Calculated properties

## Li2Ba7Cd2P12O40 (space group P-1, no. 2)
vdW-DF-cx results
volume per atom: 13.6 Å³/atom

## W2Rh2CoAl5 (space group P1, no. 1), Cm ordering
optPBE-vdW results
remark: doubtful: it includes the strain energy of another functional's geometry
energy relative to the C2/m ordering: 0.769 meV per atom

## NbW8 (space group I4/mmm), +3% biaxial strain in the (001) plane
MACE-MPA-0 (machine-learned potential) results
volume per atom: 16.8 Å³/atom

## CaAg2CuF8 (space group I-4, no. 82), fixed BaAg2CuF8 cell
r2SCAN results
mean NN distance: 2.038 angstrom
average Ca-site bond length (8 nearest neighbors): 2.434 angstrom

## ScCrO4 (space group Cmcm, no. 63)
LDA results
remark: doubtful: it includes the strain energy of another functional's geometry
energy difference ΔE with respect to the I41/amd phase: 44.32 meV per atom

## TaIrCuIn (space group F-43m, no. 216)
vdW-DF-C09 results
calculated minimum direct band gap: 1.053 eV

## YSc2Al2N5 (space group R3m, no. 160), (0001) biaxial strain, ε = -3%
PBEsol results
volume per atom: 10.1 Å³/atom

## MoReGaC (space group P-3m1, no. 164)
HISS results
DOS near EF (about ±0.2 eV): 0.507 states/eV per atom

## Co2AlSn (space group I4/mmm)
PET-OMat-S (machine-learned potential) results
bulk modulus K: 145 GPa

## A15 Mo3Si, under uniaxial strain of -4.5% in the [001] direction
PET-OMAD-S (machine-learned potential) results
strain-induced change in total energy: 44.62 meV per atom
σ (uniaxial, tension positive): -23.01 GPa

## Ag5Pd3Al (space group Imm2, no. 44), (010) biaxial strain, ε = +2.4%
CHGNet 0.3.0 (machine-learned potential) results
volume per atom: 17.0 Å³/atom

## La2Ir3GaSi4 (space group P-4m2, no. 115)
HSE06 results
calculated energy band gap: 0.00 eV

## Te (space group P3_121, no. 152)
BLYP results
volume per atom: 41.5 Å³/atom
experimental value: volume 33.99 Å³/atom (diffraction)

## Mn2Pt3Zn (space group P-3m1, no. 164), fixed Mn2Co3Zn cell
r2SCAN results
calculated energy band gap: 0.00 eV

## Cs2LiFeC6N6 (space group Fm-3m, no. 225)
PBEsol+SOC results
DOS near EF (about ±0.4 eV): 0.260 states/eV per atom
largest atomic spin magnetic moment: 0.865 μ_B
maximum absolute local orbital moment: 0.100 μ_B

## Ti3Ru5 (space group P4/mmm, no. 123)
mBEEF results
DOS near EF (about ±0.2 eV): 0.734 states/eV per atom